We ran HSE on Ca5Sn2 in Cccm and found that its calculated smallest valence-to-conduction band separation at the same k-point is 0.48 eV and its calculated band gap with SOC is 0.09 eV.
When TiInTl₃GeO₁₀ in P2₁/m is calculated with HSE, the calculated smallest valence-to-conduction band separation at the same k-point is 1.88 eV and the mass density is 8.57 g/cm^3.
We ran HSE on MoPdPb₂O₆ in P2₁/m and found that its calculated smallest valence-to-conduction band separation at the same k-point is 2.79 eV and its calculated band gap with SOC is 2.60 eV.
We ran r2SCAN+rVV10 on Cs2AgSbTe4 in Fddd and found that its calculated smallest valence-to-conduction band separation at the same k-point is 0.42 eV.
We ran HSE on Hf2N2Se in P-3m1 and found that its calculated smallest valence-to-conduction band separation at the same k-point is 2.83 eV, its calculated band gap with SOC is 1.25 eV, its mass density is 10.30 g/cm^3 and its formation energy with respect to competing phases is 16 meV atom⁻¹.
When CuV2O6 in Pbcn is calculated with HSE, the calculated smallest valence-to-conduction band separation at the same k-point is 3.72 eV.
We ran HSE on Ba4Nb6O19 in I23 and found that its calculated smallest valence-to-conduction band separation at the same k-point is 2.63 eV.
We ran HSE on La₂TeO₆ in P2₁2₁2₁ and found that its calculated smallest valence-to-conduction band separation at the same k-point is 5.09 eV and its calculated band gap with SOC is 5.01 eV. Measurements on it find a band gap of 4.3 eV (powder, diffuse reflectance).
We ran HSE on W₃HfNiO₁₂ in Pna2₁ and found that its calculated smallest valence-to-conduction band separation at the same k-point is 5.15 eV, its mass density is 5.33 g/cm^3 and its formation energy with respect to competing phases is -3 meV atom⁻¹.
We ran HSE on KB₅C in P4mm and found that its calculated smallest valence-to-conduction band separation at the same k-point is 1.72 eV.
When CaB₃N₄H in P2₁/c is calculated with HSE, the calculated smallest valence-to-conduction band separation at the same k-point is 4.59 eV.
When claudetite (As₂O₃) in P2₁/c is calculated with HSE, the calculated smallest valence-to-conduction band separation at the same k-point is 5.19 eV and the calculated band gap with SOC is 5.00 eV. In experiments on it, the band gap is 4.0 eV (monoclinic).